{"formula": "AgNiScF6", "sg": "P-31c", "xc": "r²SCAN+U", "average volume per atom [Å3/atom]": 14.2}
{"formula": "Ti4Ni2Al5", "sg": "P2/m", "xc": "r²SCAN", "average volume per atom [Å3/atom]": 15.3}
{"formula": "Fr3CrF6", "sg": "Fm-3m", "xc": "r²SCAN+U", "average volume per atom [Å3/atom]": 22.0}
{"formula": "TaV6Al", "sg": "Amm2", "xc": "r²SCAN", "average volume per atom [Å3/atom]": 14.2}
{"formula": "CsEr2Cu3Se5", "sg": "Cmcm", "xc": "r²SCAN", "average volume per atom [Å3/atom]": 23.4, "expt.": "volume = 23.57 Å³/atom (diffraction)"}
{"formula": "Ca3Ir8B6", "sg": "Fmmm", "xc": "r²SCAN", "average volume per atom [Å3/atom]": 13.6}
{"formula": "Li4V2F9", "sg": "P-3c1", "xc": "r²SCAN+U", "average volume per atom [Å3/atom]": 10.0}
{"formula": "K2Dy4Cu4Se9", "sg": "C2/m", "xc": "r²SCAN", "average volume per atom [Å3/atom]": 23.8}
{"formula": "Ag2Al2GeS6", "sg": "C2/m", "xc": "r²SCAN", "average volume per atom [Å3/atom]": 20.3}
{"formula": "CaAgSF", "sg": "P4/nmm", "xc": "r²SCAN", "average volume per atom [Å3/atom]": 17.1}
{"formula": "NbCoAu", "sg": "Cmcm", "xc": "r²SCAN", "average volume per atom [Å3/atom]": 15.4}
{"formula": "ordered CaZn2In1.5Ga0.5", "sg": "P-4m2", "xc": "r²SCAN", "average volume per atom [Å3/atom]": 21.6}